DFT results

crystal & symmetry & system & method & remark & result & experimental value \\
\hline
Ba6AuScHf2Ti2O18 & P3m1, No. 156 & - & DFT-r2SCAN & - & bulk modulus 138 GPa & - \\
Sc8Ti10N21 & C2/m, No. 12 & - & r2SCAN, harmonic & - & lowest optical phonon at Γ (negative if imaginary) by r2SCAN 30 cm⁻¹; highest phonon at Γ without the LO shift by r2SCAN 711 cm⁻¹; lowest phonon among the waves that double the cell (negative if imaginary) by r2SCAN 29 cm⁻¹; most imaginary phonon (negative, or 0 if there is none) by r2SCAN 0 cm⁻¹; top of the phonon spectrum by r2SCAN 726 cm⁻¹; mean phonon frequency by r2SCAN 393 cm⁻¹ & - \\
Mg2O & Fm-3m, No. 225 & - & DFT-r2SCAN & - & density 2.52 g/cm³; cohesive energy 2.85 eV/atom; states at Fermi level 0.036 per eV per atom & - \\
Cu2Te & C2/m & no spin & r2SCAN+rVV10 & - & density 7.52 g/cm³; cohesive energy 3.64 eV/atom; states at Fermi level 0.228 per eV per atom & Cu2Te (phase not stated): density = 7.27 g/cm³, cohesive energy = 3.18 eV per atom (heats of formation) \\
Hf2SiN4 & P-4m2 & - & DFT-r2SCAN & - & volume 12 Å³/atom & - \\
WMo3N8 & P-6m2, No. 187 & - & DFT-r2SCAN & - & volume 9 Å³/atom & - \\
Al3NbO6 & P6_3/mmc, No. 194 & - & DFT-r2SCAN & - & magnetic moment 0.0 μB/atom & - \\
RhC2O5 & Pca2_1, No. 29 & - & HSE06+D3 & - & computed band gap 2.6 eV & - \\
Li15Mn4O(PO4)3P4 & P2 & - & DFT-HSE06 & - & formation energy -1.9 eV/atom & - \\
HoCr2O5 & P-1, No. 2 & - & r2SCAN+U & - & bulk modulus 165 GPa & - \\
Ta4Ge & P2_1/m, No. 11 & - & DFT-r2SCAN & - & magnetic moment 0.0 μB/atom & - \\
NbV2Se2 & P-3, No. 147 & double counting: fixed, bands: r2scan, kelvin: 600 & r2SCAN+DMFT at 600 K with a fixed double counting & - & magnetic ions' share of the states at the poorer edge of the gap by DMFT, taken as 0 if there is no gap or a wide band sets it 0.00 % & - \\
Fe3Ni2 & C2/m & - & DFT-PBEsol & - & formation energy 0.0 eV/atom & - \\
Cs2Ag2PaTe4 & C222, No. 21 & (021) slab & r2SCAN+rVV10 & may be polar & surface energy 0.4 J/m2 & - \\
NaMnAs & P4/nmm, No. 129 & - & DFT-r2SCAN & - & volume 20 Å³/atom & volume = 20.87 Å³/atom (diffraction) \\
GeO2 & P2_1/c, No. 14 & (100) slab & DFT-r2SCAN & - & surface energy 1.5 J/m2 & - \\
AgAlO2 & P42/mcm & - & DFT-r2SCAN & - & computed band gap 0.9 eV & AgAlO2 (Pna21): band gap = 2.83 eV \\
Mn2HfSe4 & Cmmm, No. 65 & - & DFT-r2SCAN & - & largest atomic moment 4.36 μB; magnetisation 0.00 T; lead of parallel spins over the best other order -79 meV per magnetic atom & - \\
InZr2TiN5 & Cm & - & DFT-r2SCAN & - & density 5.03 g/cm³; energy above competing phases 95 meV/atom; cohesive energy 6.02 eV/atom; states at Fermi level 0.20 per eV per atom & - \\
(KrF2)2·HF & Cm & - & the RPA on formation and cohesion (on r2SCAN's orbitals) & - & formation energy by the RPA -0.32 eV per atom; cohesive energy by the RPA 1.07 eV per atom & - \\
SrNi2Si & Pmmn, No. 59 & - & DFT-r2SCAN & - & volume 18 Å³/atom & - \\
Zn3(PO4)2 & P2_1/c, No. 14 & - & DFT-r2SCAN & - & formation energy -2.1 eV/atom & Zn3(PO4)2 (phase not stated): formation enthalpy = -2892 kJ/mol (298 K) \\
Ru3Au5 & Pmn2_1, No. 31 & - & DFT-r2SCAN & - & volume 16 Å³/atom & - \\
Ga2O(CN2)2 & Cm, No. 8 & - & r2SCAN+rVV10 & - & magnetic moment 0.0 μB/atom & - \\
CuSnP & P2_1/c, No. 14 & - & the learned potential PET-MAD, at its own relaxed structure and not DFT's & - & volume in a learned potential, at its own relaxed structure 21.81 Å³ per atom; formation energy in a learned potential, at its own relaxed structures 0.052 eV per atom; energy above rivals in a learned potential, at its own relaxed structures 142 meV per atom & - \\
TaV2In & Cmmm, No. 65 & - & DFT-r2SCAN & - & volume 17 Å³/atom & - \\
Y3SnB & Pm-3m, No. 221 & - & r2SCAN+rVV10 & - & bulk modulus 71 GPa & - \\
Sr3VO5 & I4/mcm, No. 140 & - & DFT-HSE06 & the magnetic order is undecided & magnetic moment 0.1 μB/atom & - \\
Pd2TiO6 & P4_2/mnm, No. 136 & - & r2SCANh & - & computed band gap 1.2 eV & - \\
TiCoPd2 & P4/mmm, No. 123 & (111) slab & DFT-PBEsol & - & surface energy 2.2 J/m2 & - \\
MgSiO2(CO3) & P1, No. 1 & - & r2SCAN+rVV10 & - & formation energy -2.5 eV/atom & - \\
Ag4ZnS3 & P1, No. 1 & - & r2SCAN+rVV10 & - & volume 20 Å³/atom & - \\